| formula | symmetry | system | theory | remark | result | experiment |
|---|---|---|---|---|---|---|
| Pt2SSe3 | Cm | +1.6% biaxial strain in the (100) plane | PBE+D3(BJ) | - | calculated Eg 0.00 eV | - |
| PbSn | R-3m | - | LDA | - | V/N 28.0 Å3/atom | - |
| AlPO4 | I-4 | - | GW (G0W0@PBE) | - | calculated Eg (direct) 8.851 eV | - |
| CoNi4Si10 | R-3m | -2% uniaxial strain along [0001] | GFN1-xTB (tight binding) | - | V/N 14.5 Å3/atom | - |
| rhombohedral NaNiO2 | - | - | GGA-PBEsol | - | lattice parameter a 2.953 Å; length of lattice vector c 15.47 Å; crystallographic density Dx 4.848 g cm⁻³; mean nearest-neighbour distance 2.058 Å | a = 2.96, c = 15.77 Å (rhombohedral high-temperature form, CsCl2I type, high-temperature form, stable above about 220 C, X-ray diffraction); NaNiO2 (monoclinic low-temperature form, C2/m): density 4.72 g/cm³ |
| In2GaAl3N6 | Cm | - | HSE06@PBE | - | calculated Eg 2.55 eV | - |
| InGaAl2O6 | R3 | +0.8% biaxial strain in the (0001) plane | GGA-PBE | - | electron effective mass 0.27 m_e | - |
| Pb5As3H | P63/mcm | - | LDA | doubtful | average DOS within approximately ±0.4 eV of the Fermi level 0.303 states/eV per atom | - |
| CdSeMoO6 | - | isolated sheet, +3% biaxial strain in its plane | WC | - | ionization potential (IP) 8.29 eV | - |
| InGaN2 | P3m1 | +1% biaxial strain in the (0001) plane | GGA-PBEsol | without LO-TO splitting | highest optical phonon frequency at Γ 636 1/cm | - |
| hcp Al | P63/mmc | - | GGA-PBEsol | - | average DOS within approximately ±0.2 eV of the Fermi level 0.410 states/eV per atom | - |
| La2ScAl3O9 | P-3m1 | - | r²SCAN | - | E_f -3.45 eV per atom | - |
| B2PN | P-4m2 | -0.8% biaxial strain in the (001) plane | GFN1-xTB (tight binding) | - | harmonic average of the effective mass of holes over crystal directions 0.396 m_e; strain energy per atom 1.733 meV/atom; average in-plane normal stress (+ tensile, − compressive) -3.976 GPa | - |
| B1 InN | - | - | LDA | - | calculated Eg 0.25 eV | InN (P63mc): band gap 0.67 eV |
| cadmoselite (CdSe) | - | - | PET-OMAD-S+D3(BJ) (machine-learned potential) | - | V/N 27.3 Å3/atom | volume 28.05 Å³/atom (diffraction) |
| VSn3S6Se2 | P2/m | - | PBE+D3(BJ) | - | average DOS within approximately ±0.4 eV of the Fermi level 0.352 states/eV per atom; spin polarization around the Fermi energy 49.62 %; largest local magnetic moment (spin contribution) 0.847 μB | - |
| Li2PbHfSe4 | Pmm2 | - | GW (G0W0@PBE) | - | calculated Eg 1.07 eV | - |
| ZrTi2PdSi4 | Pmmm | - | PET-OMat-S (machine-learned potential) | - | V/N 15.5 Å3/atom | - |
| ZrS2 | - | sheet | GGA-PBEsol | - | E_vac − E_CBM 5.96 eV | - |
| CdZnS2 | P3m1 | - | GGA-PBEsol | - | E_f -0.70 eV per atom | - |
| δ′-Ti2N | - | - | GFN1-xTB (tight binding) | - | V/N 12.2 Å3/atom | volume 12.58 Å³/atom (diffraction) |
| CaY2CrO6 | R-3 | at 8 GPa | GGA-PBEsol | - | average DOS within approximately ±0.2 eV of the Fermi level 0.530 states/eV per atom; spin polarization around the Fermi energy 100 %; largest local magnetic moment (spin contribution) 1.826 μB | - |
| Mg6S3Se2Te | Cm | - | PET-OMAD-S (machine-learned potential) | without LO-TO splitting | highest optical phonon frequency at Γ 350 1/cm | - |
| Y2In3BN6 | Cm | - | PET-OMat-S (machine-learned potential) | - | wavenumber of the lowest-lying optical phonon at the Brillouin zone centre (negative if imaginary) -436.7 1/cm | - |